Calculated properties

We ran DFT (PBEsol) on tetragonal SnFe2PbO6 (space group No. 123) and found that its volume is 10.9 Å³ per atom. We ran r2SCAN+rVV10 on orthorhombic AlB3N4 (space group No. 44) (under 2 GPa pressure) and found that its volume is 9.4 Å³ per atom. When CrO (space group P42/mmc) (-0.8% biaxial strain in the (001) plane) is calculated with SCAN, the net moment is 0.00 μB per atom. When rhombohedral Sc3GaO6 (space group No. 146) (biaxial ε∥ = +1%, (0001) plane) is calculated with PET-OMat-S (machine-learned potential), the volume is 11.6 Å³ per atom. We ran DFT (PBE) on monoclinic TaAlO4 (space group No. 12) (ε_[010] = +1.5%, uniaxial) and found that its longest distance from Al to its first shell of neighbours is 1.991 Å and its mean transverse strain is -0.374 %. We ran PBE+D4 on trigonal ZnCdO2 (space group No. 156) and found that its shear modulus (Hill average) is 22.46 GPa, its Young's modulus (Hill average) is 62.99 GPa, its elastic constant C11 is 133.2 GPa, its elastic constant C12 is 85.86 GPa, its elastic constant C13 is 89.43 GPa and its elastic constant C33 is 187.1 GPa. When orthorhombic WNbS3Te (space group No. 25) (ε_[001] = +2.4%, uniaxial) is calculated with PBE+D3(BJ), the computed band gap is 0.00 eV. We ran DFT (PBE) on orthorhombic WHfO4 (space group No. 31) (biaxial ε∥ = -1.2%, (001) plane) and found that its volume is 12.1 Å³ per atom. We ran DFT (PBE) on monoclinic Mn2Cd4Se3Te3 (space group No. 6) and found that its volume is 31.5 Å³ per atom. When HfZrO4 (space group P4/mmm) (at 2 GPa) is calculated with mBJ (remark: doubtful), the hole mass (harmonic mean over directions) is 0.771 m_e. We ran DFT-LDA on WC-type VN (remark: doubtful: it includes the strain energy of another functional's geometry) and found that its energy of formation is -1.66 eV per atom. Experiment gives VN (cubic, Fm-3m) a formation enthalpy of -217.1 kJ/mol (298 K). We ran DFT (PBE) on HfZrSe4 (space group P-4m2) and found that its computed band gap is 0.30 eV. We ran DFT (PBEsol) on trigonal SiSe2 (space group No. 152) and found that its volume is 24.7 Å³ per atom. Experimentally, SiSe2 (Ibam) has a volume of 28.25 Å³/atom (diffraction). When rhombohedral PbCdSSe (space group No. 160) (ε_biax = +1.5% in the (11-20) plane, all other strains zero) is calculated with PET-OMAD-S (machine-learned potential), the energy relative to the unstrained cell is 4.504 meV/atom and the mean in-plane stress, positive in tension is 1.930 GPa. When paraelectric NbLiO3 (space group No. 167) is calculated with WC, the computed band gap is 2.41 eV. Experimentally, NbLiO3 (trigonal, R3c) has a band gap of 4.2 eV (single crystal). We ran r2SCAN meta-GGA on monoclinic Zn3MgO4 (space group No. 8) and found that its energy of formation is -1.94 eV per atom. When monoclinic SnGe7SSe7 (space group No. 6) (ε_[001] = +0.75%, uniaxial) is calculated with rVV10 (remark: doubtful), the mean electron mass is 0.30 electron masses. When trigonal Mo2SeTe3 (space group No. 156) is calculated with GW (G0W0 from PBE) (remark: doubtful), the computed band gap is 0.74 eV. When cubic TiC (space group No. 216) (using the SnC cell parameters) is calculated with PET-OMat-S (machine-learned potential), the shear modulus (Hill average) is 43.06 GPa, the Young's modulus (Hill average) is 106.3 GPa, the elastic constant C11 is 119.5 GPa, the elastic constant C12 is 40.39 GPa and the elastic constant C44 is 45.56 GPa. When unstrained TiC (Fm-3m) is measured, the shear modulus is 186 GPa (single crystal, 298 K). When unstrained TiC (fcc, Fm-3m) is measured, the Young's modulus is 451 GPa. When rhombohedral Al3InO6 (space group No. 146) is calculated with DFT (PBEsol), the hole mass (harmonic mean over directions) is 2.101 m_e. We ran r2SCAN meta-GGA on rhombohedral Rh3MoZr2 (space group No. 166) (biaxial ε∥ = +3%, (0001) plane) and found that its density of states within about 0.2 eV of the Fermi level is 0.952 states/eV per atom. We ran DFT (PBEsol) on a sheet of Bi2S3 and found that its mean distance to the nearest neighbour is 2.637 Å, its height between the outermost atoms is 6.283 Å, its lattice constant a is 3.989 Å and its lattice constant b is 9.002 Å. When SiO2 (space group P6222) (-3% biaxial strain in the (0001) plane, other dimensions held) is calculated with HSE06@PBE, the computed smallest direct gap is 7.705 eV. Measurements on unstrained SiO2 (P42/mnm) find an optical gap of 8.75 eV (single crystal, 290 K, optical absorption threshold). We ran DFT (PBEsol) on monoclinic TiZr2GeO8 (space group No. 8) (biaxial ε∥ = +2%, (100) plane) and found that its energy relative to the unstrained cell is 6.264 meV/atom and its mean in-plane stress, positive in tension is 3.822 GPa.